First-principles data

## SnGeSSe in Pmc21, 2D slab, number of layers: 1
rev-vdW-DF2 results
formation enthalpy: -0.26 eV atom⁻¹

## sodium molybdenum oxide (NaMoO2) in R-3m, (11-20) surface, film 4.2 angstroms in thickness
PBEsol results
surface energy: 1.38 J/m2

## CoNiGeSi(001) surface in P21, film 4.5 angstroms in thickness
PBEsol results
mean NN distance: 2.330 Å
geometric slab thickness excluding atomic radii: 3.094 Å
shortest interatomic distance d_min: 2.276 Å

## TaSiC2 in P63mc, N substituting for C (next to 4 Si), 12.5% N
PBE results
lattice parameter along the a axis: 3.217 Å
c lattice constant: 21.97 Å
average nearest-neighbor distance at the 4-coordinate dopant site: 1.976 Å
lattice volume change on a per-atom basis: -0.890 %

## tantalum vanadium carbide (TaV2C3) in Immm
PBE results
formation enthalpy: -0.51 eV atom⁻¹

## CrMnAlSb in P21, (001) surface, 9.9 Å film
optB88-vdW results
E_vac − EF: 4.20 eV

## Ti2C in Fd-3m, (001) surface, 4.3 Å film
LDA results
remark: doubtful: the gap is so narrow that the bands may be crossed or inverted
calculated VBM–CBM gap: 0.03 eV

## epsilon-Ag3Sn(100) surface, film 7.2 angstroms in thickness
PBEsol results
surface energy: 0.79 J/m2

## LiMg2 in R32, (10-10) surface, 7.9 Å film
LDA results
E_vac − EF: 2.91 eV

## alpha-quartz SiO2 in P3221, (0001) surface, 16.3 Å film
HSE06@PBE results
ionization potential: 9.76 eV
experiment: SiO2 (amorphous): ionisation energy 9.4 eV

## Zn2SeTe in R3m, neutral selenium-site vacancy (V_{Se}), periodic cell with 28 atoms
LDA results
calculated largest Eg near the Fermi energy: 1.025 eV
calculated energy of the lowest unoccupied state relative to the highest occupied state: 1.025 eV
experiment: undoped ZnSe0.5Te0.5 (alloy, F-43m): band gap 2.12 eV

## GeSb2STe3 in R3m
rev-vdW-DF2 results
volume per atom: 29.0 A^3/atom

## Zr2Si3Ge(100) surface in C2, film 6.7 angstroms in thickness
PET-OMat-S (machine-learned potential) results
surface energy: 1.56 J/m2

## InGa3AsPSb2 in Cm
SCAN results
remark: doubtful: it includes the strain energy of another functional's geometry
formation enthalpy: -0.23 eV atom⁻¹

## VPO5 in C2/m, neutral phosphorus-site vacancy (v_{P}), periodic cell with 28 atoms
PBEsol results
calculated largest Eg near the Fermi energy: 0.632 eV
calculated energy of the lowest unoccupied state relative to the highest occupied state: 0.483 eV

## Pt2Cu3 in R-3m
PET-MAD-S 1.6 (machine-learned potential) results
bulk modulus B0: 182 GPa

## 2H-CuAlO2(11-20) surface in P63/mmc, film 7.2 angstroms in thickness
rigid-ion Morse (force field) results
surface energy: 1.49 J/m2

## fcc Ir in Fm-3m, neutral O interstitial, 27-atom cell
PBE results
density of states within about 0.4 eV of the Fermi energy: 0.965 states/eV per atom

## magnesium tin arsenide (MgSnAs2) in R3m, (11-20) surface, film 4.3 angstroms in thickness
PET-OMAD-S (machine-learned potential) results
surface energy: 0.47 J/m2

## Y3GaO6 in R3
PBE results
transverse elastic wave velocity in the polycrystal: 3.286 km s⁻¹
elastic Debye temperature θD: 460.9 K

## Ga2AsSb in R3m, selenium dopant on an antimony site (Se_{Sb}) (site 2 of 2), 1 of 8 replaced
r2SCAN results
density of states within about 0.4 eV of the Fermi energy: 0.100 states/eV per atom

## AuBiAsCl in R3m
PBE+D3(BJ) results
lattice parameter along the a axis: 3.851 Å
c lattice constant: 23.36 Å
ρ_calc: 8.575 g/cm^3
mean NN distance: 2.768 Å
avg. interlayer spacing: 7.786 Å

## Ta4V in Fmmm, (010) surface, 9.2 Å film
MACE-MPA-0 (machine-learned potential) results
surface energy: 2.17 J/m2

## 4H-SnS2 in P63mc, sheet, 2 layers
PBEsol+D3(BJ) results
calculated VBM–CBM gap: 1.18 eV
experiment: bulk SnS2 (4-layer polytype, P63mc): band gap 2.22 eV (optical absorption)